First-principles data

formula & space group & case & experimental value & theory & mean atomic volume [Å³/atom] \\
\hline
hexagonal lanthanum oxide & - & biaxially strained by +0.75% in the (10-10) plane & unstrained La2O3 (Ia-3): volume 18.62 Å³/atom (diffraction) & r2SCAN+D4 & 16.3 \\
Cd2SeTe & P-3m1 & - & - & DFT (PBE) & 26.3 \\
Hf$_{2}$CP & R-3m & - & - & DFT (PBEsol) & 14.8 \\
beta-tridymite silica & - & uniaxial strain ε = +1.2% along [11-20] & unstrained SiO2 (P63/mmc): volume 15.23 Å³/atom (diffraction) & non-SCC DFTB (tight binding) & 16.3 \\
germanium dioxide & C2/c & - & GeO2 (P42/mnm): volume 9.26 Å³/atom (diffraction) & DFT (PBE) & 15.9 \\
Ga$_{6}$AlSb$_{7}$ (gallium aluminum antimonide) & Imm2 & biaxially strained by -0.5% in the (001) plane & - & DFT (r2SCAN) & 28.8 \\
palladium & - & - & volume 14.71 Å³/atom (diffraction) & DFT (PBE) & 15.3 \\
hcp aluminum & P6$_{3}$/mmc & biaxially strained by -2.4% in the (0001) plane & unstrained Al (Fm-3m): volume 16.41 Å³/atom (diffraction) & DFT (PBEsol) & 15.9 \\
Ag2CuSn & P21/m & +3% biaxial strain in the (001) plane & - & PET-MAD-S 1.6 (machine-learned potential) & 17.5 \\
Au & Fm-3m & - & volume 16.88 Å³/atom (293 K, diffraction) & rev-vdW-DF2 & 17.5 \\
wurtzite mercury sulfide & P6$_{3}$mc & - & HgS (F-43m): volume 25.05 Å³/atom (diffraction) & PBE+D3(BJ) & 26.1 \\
TaVN$_{2}$ (tantalum vanadium nitride) & P-6m2 & - & - & PET-MAD-S 1.6 (machine-learned potential) & 9.8 \\